Computed values

| compound | symmetry | case | observed | method | remark | result |
|---|---|---|---|---|---|---|
| monoclinic sodium hydroxide | P2₁/m | - | - | PBE | doubtful | lowest ω_opt(Γ) (< 0 if imaginary) -188.8 cm-1 |
| orthorhombic OsCa₂O₄ | Cmce | - | - | MACE-MPA-0 (machine-learned potential) | - | lowest ω_opt(Γ) (< 0 if imaginary) -111.5 cm-1 |
| ZnCdCo4O8 | F-43m | - | - | CHGNet 0.3.0 (machine-learned potential) | - | lowest ω_opt(Γ) (< 0 if imaginary) 92.55 cm-1 |
| monoclinic Al₃CuNiCo | Pm | - | - | MACE-MPA-0 (machine-learned potential) | - | lowest ω_opt(Γ) (< 0 if imaginary) 77.40 cm-1 |
| tetragonal HfAl₂BaO₆ | P4/mmm | at 20 GPa | - | PET-MAD-S 1.6 (machine-learned potential) | - | lowest ω_opt(Γ) (< 0 if imaginary) -217.3 cm-1 |
| rutile germanium oxide | P4₂/mnm | at 15 GPa | GeO2 (P42/mnm) at ambient pressure: electronic permittivity = 4.4 (along c); GeO2 (hexagonal, P3121) at ambient pressure: size of the birefringence = 0.04; GeO2 (tetragonal, rutile, P42/mnm) at ambient pressure: refractive index = 2.05 | PBEsol | - | lowest ω_opt(Γ) (< 0 if imaginary) 117.5 cm-1; average high-frequency dielectric constant 4.143; n∞ (orientational average) 2.035; birefringence Δn (ne − no) 0.078 |
| orthorhombic Zn₃PAs | Cmme | - | - | MACE-MPA-0 (machine-learned potential) | - | lowest ω_opt(Γ) (< 0 if imaginary) -66.76 cm-1 |
| cubic perovskite BZO | - | started as R3m | electronic permittivity = 4 | r²SCAN | - | lowest ω_opt(Γ) (< 0 if imaginary) 104.6 cm-1; average high-frequency dielectric constant 4.482; n∞ (orientational average) 2.117; birefringence Δn (ne − no) 0.000 |
| CuScSn2O6 | R3 | - | - | rigid-ion Morse (force field) | - | lowest ω_opt(Γ) (< 0 if imaginary) 77.42 cm-1 |
| trigonal TaW₂ | P3̄m1 | - | - | r²SCAN | - | lowest ω_opt(Γ) (< 0 if imaginary) 152.1 cm-1 |
| WMoS2Se2 | P-6m2 | -1.5% biaxial strain in the (0001) plane | - | PBE+D3(BJ) | - | lowest ω_opt(Γ) (< 0 if imaginary) 31.24 cm-1; average high-frequency dielectric constant 13.05; n∞ (orientational average) 3.613 |
| KGe2Br5 | I4/mcm | - | - | PBEsol | - | lowest ω_opt(Γ) (< 0 if imaginary) -59.70 cm-1 |
| B2 AuMg | Pm-3m | +3.6% uniaxial strain along [001] | - | EAM (force field) | - | lowest ω_opt(Γ) (< 0 if imaginary) 250.4 cm-1 |
| RbO3Br | R3m | - | - | PBE | - | lowest ω_opt(Γ) (< 0 if imaginary) 64.34 cm-1; average high-frequency dielectric constant 2.687; n∞ (orientational average) 1.639; birefringence Δn (ne − no) -0.142 |
| C15 YIr2 | Fd-3m | -0.5% biaxial strain in the (001) plane | - | PBEsol | - | lowest ω_opt(Γ) (< 0 if imaginary) 54.63 cm-1 |
| rhombohedral AlGaP₂ | R3m | - | - | PBE | - | lowest ω_opt(Γ) (< 0 if imaginary) 94.45 cm-1 |
| trigonal Sn₃S₅Se | P3m1 | - | - | PET-OMAD-S+D3(BJ) (machine-learned potential) | - | lowest ω_opt(Γ) (< 0 if imaginary) 31.11 cm-1 |
| B2 LiPd | - | -1% biaxial strain in the (001) plane | - | PBEsol | - | lowest ω_opt(Γ) (< 0 if imaginary) 396.2 cm-1 |
| rhombohedral AlInO₃ | R3c | +2.25% biaxial strain in the (0001) plane, other dimensions held | - | PBEsol | - | lowest ω_opt(Γ) (< 0 if imaginary) 138.3 cm-1 |
| rutile SnO2 | P42/mnm | +1.5% uniaxial strain along [001] | - | PBE | - | lowest ω_opt(Γ) (< 0 if imaginary) 112.9 cm-1 |
| tin(IV) sulfide | - | two-dimensional crystal, +0.75% biaxial strain in its plane | - | PET-OMat-S (machine-learned potential) | - | lowest ω_opt(Γ) (< 0 if imaginary) 186.5 cm-1 |
| tetragonal WCsN₂F | P4/mmm | - | - | PET-MAD-S 1.6 (machine-learned potential) | - | lowest ω_opt(Γ) (< 0 if imaginary) -604.8 cm-1 |
| tetragonal BiLiCd | P4/nmm | - | - | PET-OMat-S (machine-learned potential) | - | lowest ω_opt(Γ) (< 0 if imaginary) 24.92 cm-1 |
| tetragonal WTaC₂ | P4/mmm | -1.2% biaxial strain in the (001) plane | - | SevenNet-l3i5 (machine-learned potential) | - | lowest ω_opt(Γ) (< 0 if imaginary) -85.35 cm-1 |
| orthorhombic SnGeO₄ | Cmmm | - | - | CHGNet 0.3.0 (machine-learned potential) | - | lowest ω_opt(Γ) (< 0 if imaginary) 97.60 cm-1 |
| BaMgHfZrO6 | Pmmm | - | - | MACE-MPA-0 (machine-learned potential) | - | lowest ω_opt(Γ) (< 0 if imaginary) -230.6 cm-1 |
| HP3-silicon disulfide | - | -4.5% uniaxial strain along [100], other dimensions held | - | PBE | - | lowest ω_opt(Γ) (< 0 if imaginary) 116.8 cm-1 |
| orthorhombic YbCa | Pmmn | - | - | PBEsol | - | lowest ω_opt(Γ) (< 0 if imaginary) 18.66 cm-1 |
| boron antimonide | - | two-dimensional crystal | - | PBEsol+D3(BJ) | - | lowest ω_opt(Γ) (< 0 if imaginary) 63.59 cm-1 |
| triclinic NbTiHf₂O₈ | P1 | - | - | SevenNet-0 (machine-learned potential) | - | lowest ω_opt(Γ) (< 0 if imaginary) 101.0 cm-1 |
| hexagonal boron nitride | P6̄m2 | +1.5% uniaxial strain along [11-20] | - | GFN1-xTB (tight binding) | - | lowest ω_opt(Γ) (< 0 if imaginary) 11.27 cm-1 |
| wurtzite zinc(II) sulfide | - | - | - | PET-OMat-S (machine-learned potential) | - | lowest ω_opt(Γ) (< 0 if imaginary) 75.14 cm-1 |